First-principles data

crystal, space group, case, method, remark, result, measured
Mo1 Ti1, "Pm-3m, No. 221", constrained to the TiRu lattice, PBE, -, electronic DOS in a window of about ±0.2 eV centered on the Fermi energy 1.580 states/eV per atom; Fermi velocity averaged over the Fermi surface 4.456 10⁵ m/s, -
Li1 Ni2 Si1, "Fm-3m, No. 225", -, r²SCAN+rVV10, -, electronic DOS in a window of about ±0.2 eV centered on the Fermi energy 0.567 states/eV per atom; Fermi velocity averaged over the Fermi surface 5.189 10⁵ m/s, -
Mo1 Nb1, "Pm-3m, No. 221", -, AM05, -, electronic DOS in a window of about ±0.2 eV centered on the Fermi energy 0.569 states/eV per atom, -
Pt2 Ti1, "Cmmm, No. 65", -, SCAN, -, electronic DOS in a window of about ±0.2 eV centered on the Fermi energy 0.582 states/eV per atom; spin polarization ratio near the Fermi energy 42.46 %; maximum atom-resolved spin moment 0.458 Bohr magnetons, -
NbRu2Ir, P4/mmm, -, r2SCAN, -, electronic DOS in a window of about ±0.2 eV centered on the Fermi energy 0.896 states/eV per atom; Fermi velocity averaged over the Fermi surface 4.898 10⁵ m/s; shear modulus (VRH average) 159.6 GPa; VRH-averaged elastic modulus E 407.9 GPa; elastic modulus C11 443.5 GPa; elastic modulus C12 240.7 GPa, -
Ge1 Mo1 Si1, "I4mm, No. 107", -, revPBE, -, electronic DOS in a window of about ±0.2 eV centered on the Fermi energy 0.115 states/eV per atom, -
B6 La1, "Pm-3m, No. 221", external pressure of 5 GPa, WC, -, electronic DOS in a window of about ±0.2 eV centered on the Fermi energy 0.126 states/eV per atom, -
Ca1 Sn1, "Cmcm, No. 63", -, PBEsol, -, electronic DOS in a window of about ±0.2 eV centered on the Fermi energy 0.537 states/eV per atom; shear modulus (VRH average) 24.14 GPa; VRH-averaged elastic modulus E 60.72 GPa; Poisson's ratio (Hill) 0.258; isotropic aggregate V_P 4.058 km/s; shear sound speed (polycrystalline) 2.319 km/s, -
Co2 Si2 Y1, "I4/mmm, No. 139", -, LDA, -, electronic DOS in a window of about ±0.2 eV centered on the Fermi energy 0.537 states/eV per atom, -
B11 ZrAg, P4/nmm, at 12 GPa, r2SCAN, -, electronic DOS in a window of about ±0.2 eV centered on the Fermi energy 0.494 states/eV per atom; Fermi velocity averaged over the Fermi surface 5.514 10⁵ m/s; intraband plasma frequency ω_p (isotropic average) 4.861 eV; intraband plasma energy for polarisation parallel to the basal plane 4.997 eV; Drude plasma energy ħω_p along the c axis 4.576 eV; direction-averaged ρλ 12.41 10⁻¹⁶ Ω m², -
Si2 Ta1 Ti1, "R-3m, No. 166", -, PBEsol, -, electronic DOS in a window of about ±0.2 eV centered on the Fermi energy 0.603 states/eV per atom; Fermi velocity averaged over the Fermi surface 4.060 10⁵ m/s; shear modulus (VRH average) 48.12 GPa; VRH-averaged elastic modulus E 129.9 GPa; elastic modulus C11 211.4 GPa; elastic modulus C12 88.85 GPa, -
AlB2-type YB₂, -, (0001)-plane biaxial strain: -2.4%, LDA (VWN), -, electronic DOS in a window of about ±0.2 eV centered on the Fermi energy 0.364 states/eV per atom; Fermi velocity averaged over the Fermi surface 5.810 10⁵ m/s, -
Cu3Au-type ZrIr₃, -, -, PBEsol, -, electronic DOS in a window of about ±0.2 eV centered on the Fermi energy 0.671 states/eV per atom; Fermi velocity averaged over the Fermi surface 5.247 10⁵ m/s; intraband plasma frequency ω_p (isotropic average) 6.155 eV; direction-averaged ρλ 8.008 10⁻¹⁶ Ω m², -
L21 HfNi₂Al, -, constrained to the HfNi₂Ga lattice, LDA, -, electronic DOS in a window of about ±0.2 eV centered on the Fermi energy 0.689 states/eV per atom; Fermi velocity averaged over the Fermi surface 4.017 10⁵ m/s; maximum atom-resolved spin moment 0.000 Bohr magnetons, -
cubic Laves phase SrPd₂, -, -, MS2, -, electronic DOS in a window of about ±0.2 eV centered on the Fermi energy 0.479 states/eV per atom, -
rock-salt HfC, "Fm-3m, No. 225", -, r2SCAN, -, electronic DOS in a window of about ±0.2 eV centered on the Fermi energy 0.122 states/eV per atom; intraband plasma frequency ω_p (isotropic average) 3.670 eV; direction-averaged ρλ 27.98 10⁻¹⁶ Ω m², -
YAg, Pm-3m, -, LDA, -, electronic DOS in a window of about ±0.2 eV centered on the Fermi energy 0.662 states/eV per atom; Fermi velocity averaged over the Fermi surface 5.415 10⁵ m/s, -
AlB2-type ZrB₂, -, -, SCAN, -, electronic DOS in a window of about ±0.2 eV centered on the Fermi energy 0.101 states/eV per atom, -
Cu1 Ir1 W2, "Pmm2, No. 25", -, LDA, -, electronic DOS in a window of about ±0.2 eV centered on the Fermi energy 0.644 states/eV per atom; Fermi velocity averaged over the Fermi surface 4.061 10⁵ m/s, -
L12 MgAg₃, "Pm-3m, No. 221", -2.4% biaxial (001) strain at constant perpendicular cell length, PBEsol, -, electronic DOS in a window of about ±0.2 eV centered on the Fermi energy 0.272 states/eV per atom; Fermi velocity averaged over the Fermi surface 12.20 10⁵ m/s; intraband plasma frequency ω_p (isotropic average) 8.774 eV; intraband plasma energy for polarisation parallel to the basal plane 8.702 eV; Drude plasma energy ħω_p along the c axis 8.918 eV; direction-averaged ρλ 8.312 10⁻¹⁶ Ω m², -
CaRu2P2, I4/mmm, -, r2SCAN, -, electronic DOS in a window of about ±0.2 eV centered on the Fermi energy 0.255 states/eV per atom; intraband plasma frequency ω_p (isotropic average) 4.220 eV; intraband plasma energy for polarisation parallel to the basal plane 3.878 eV; Drude plasma energy ħω_p along the c axis 4.832 eV; direction-averaged ρλ 18.48 10⁻¹⁶ Ω m²; basal-plane resistivity scaling figure of merit (ρ_0λ) 21.49 10⁻¹⁶ Ω m², -
Ag1 Sb1, "P3m1, No. 156", -, BLYP, doubtful: it relaxed to a cell whose proportions differ from the given one's by over 8%, electronic DOS in a window of about ±0.2 eV centered on the Fermi energy 0.477 states/eV per atom; Fermi velocity averaged over the Fermi surface 7.439 10⁵ m/s, -
Si2 Sr1, "R-3m, No. 166", -, r2SCAN, -, electronic DOS in a window of about ±0.2 eV centered on the Fermi energy 0.169 states/eV per atom; Fermi velocity averaged over the Fermi surface 4.233 10⁵ m/s; shear modulus (VRH average) 45.68 GPa; VRH-averaged elastic modulus E 109.5 GPa; elastic modulus C11 124.1 GPa; elastic modulus C12 35.07 GPa, -
rock-salt ScSe, -, -, r2SCAN, -, electronic DOS in a window of about ±0.2 eV centered on the Fermi energy 0.606 states/eV per atom; Fermi velocity averaged over the Fermi surface 6.616 10⁵ m/s, -
hexagonal close-packed Ti, -, external pressure of 3 GPa, optB88-vdW, -, electronic DOS in a window of about ±0.2 eV centered on the Fermi energy 1.067 states/eV per atom; intraband plasma frequency ω_p (isotropic average) 3.966 eV; intraband plasma energy for polarisation parallel to the basal plane 3.919 eV; Drude plasma energy ħω_p along the c axis 4.057 eV; direction-averaged ρλ 11.37 10⁻¹⁶ Ω m²; basal-plane resistivity scaling figure of merit (ρ_0λ) 12.45 10⁻¹⁶ Ω m², Ti (P63/mmc) at ambient pressure: plasma energy = 2.52 eV (Drude fit by eye to infrared optical constants)
Cu2 Ru1, "I4/mmm, No. 139", constrained to the RuAl₂ lattice, PBE, -, electronic DOS in a window of about ±0.2 eV centered on the Fermi energy 1.119 states/eV per atom; Fermi velocity averaged over the Fermi surface 2.919 10⁵ m/s; spin polarization ratio near the Fermi energy -36.37 %; maximum atom-resolved spin moment 1.115 Bohr magnetons, -
C1 Ti1 W1, "I-4m2, No. 119", -, PBEsol, -, electronic DOS in a window of about ±0.2 eV centered on the Fermi energy 0.554 states/eV per atom, -
Ag1 Ir2 Ti1, "P4/mmm, No. 123", -, PBE, -, electronic DOS in a window of about ±0.2 eV centered on the Fermi energy 0.805 states/eV per atom; Fermi velocity averaged over the Fermi surface 3.008 10⁵ m/s, -
gamma TiAl, -, external pressure of 8 GPa, LDA, -, electronic DOS in a window of about ±0.2 eV centered on the Fermi energy 0.873 states/eV per atom; Fermi velocity averaged over the Fermi surface 3.797 10⁵ m/s, -
RuAgPt2, P3m1, -, PBE, -, electronic DOS in a window of about ±0.2 eV centered on the Fermi energy 1.221 states/eV per atom; Fermi velocity averaged over the Fermi surface 3.026 10⁵ m/s, -
heazlewoodite-type Ni₃Se₂, -, -, PBEsol, -, electronic DOS in a window of about ±0.2 eV centered on the Fermi energy 0.407 states/eV per atom; shear modulus (VRH average) 53.43 GPa; VRH-averaged elastic modulus E 140.2 GPa; elastic modulus C11 208.4 GPa; elastic modulus C12 114.8 GPa; elastic modulus C13 69.20 GPa, -
V3N, P6322, -, r2SCAN, -, electronic DOS in a window of about ±0.2 eV centered on the Fermi energy 1.101 states/eV per atom, -